DFT results

DFT-PBE predicts that SnHfMg4Si2N8 in P1 has a theoretical bandgap of 2.67 eV.
DFT-PBE gives Co3ZrP2 in P6/mmm a density of 7.319 g cm⁻³, a mean distance to the closest neighbouring atom of 2.356 angstrom, a unit-cell parameter a of 5.013 angstrom, a unit-cell edge length c of 3.440 angstrom and a mean bond length between the Zr site and its 18 nearest neighbours of 2.991 angstrom.
EAM (force field) predicts that Al5Cu3 in Pmm2 (ε_[001] = -2.25%, uniaxial) has a V/N of 13.4 Å3/atom.
rev-vdW-DF2 predicts that GaB5N3P3 in P-6m2 has an E_form of 0.14 eV per atom.
DFT-PBEsol predicts that Hf2ZrBa3O9 in P-3m1 has a me* of 0.48 m0.
MACE-MPA-0 (machine-learned potential) gives Co3LaB in Pm-3m an isotropic aggregate VP of 4.963 km s⁻¹, a polycrystalline transverse sound velocity of 2.269 km s⁻¹ and a θD^el of 321.2 K.
DFT-PBEsol gives AlSc2YN4 in I-4m2 an E_form of -1.65 eV per atom.
HSE06@PBE predicts that rutile-type calcium dibromide (uniaxial [110] strain of +2%, laterally clamped) has a theoretical bandgap of 5.77 eV.
DFT-r2SCAN gives WNaKCl6 in F-43m a DOS within ~0.2 eV of EF of 1.042 states/eV per atom.
vdW-DF-cx predicts that Zn4Mg3S3Se4 in Imm2 ((001) biaxial strain, ε = -3%) has a V/N of 22.9 Å3/atom.
HSE03 predicts that a sheet of Sn2Ge2SeTe3 (under an in-plane biaxial strain of -0.8%) (remark: doubtful: the step to a band edge, which was taken from another method's bands, may not hold here) has a theoretical bandgap of 0.41 eV.
Stillinger-Weber (force field) gives 24R-zinc(II) sulfide a V/N of 19.7 Å3/atom. Experiment gives ZnS (16-layer polytype, P63mc) a volume of 19.78 Å³/atom (diffraction).
DFT-PBE gives Cd4MgTe5 in Imm2 ((010) biaxial strain, ε = +2.4%) a unit-cell parameter a of 4.782 angstrom, a lattice parameter b of 22.86 angstrom, a unit-cell edge length c of 6.747 angstrom, a density of 5.006 g cm⁻³, a mean distance to the closest neighbouring atom of 2.864 angstrom and a minimum distance from Cd to its nearest neighbors of 2.879 angstrom.
HSE06@PBE gives PbSn2SeTe2 in P3m1 (remark: doubtful: the step to a band edge, which was taken from another method's bands, may not hold here) a theoretical bandgap of 0.18 eV.
PBE+U predicts that Cs2FeGe2O6 in C2221 has a magnetization M of 0.36 Bohr magnetons per atom.
optB88-vdW gives 1T-chromium diselenide a lowest ω_opt(Γ) (< 0 if imaginary) of 137.7 cm-1.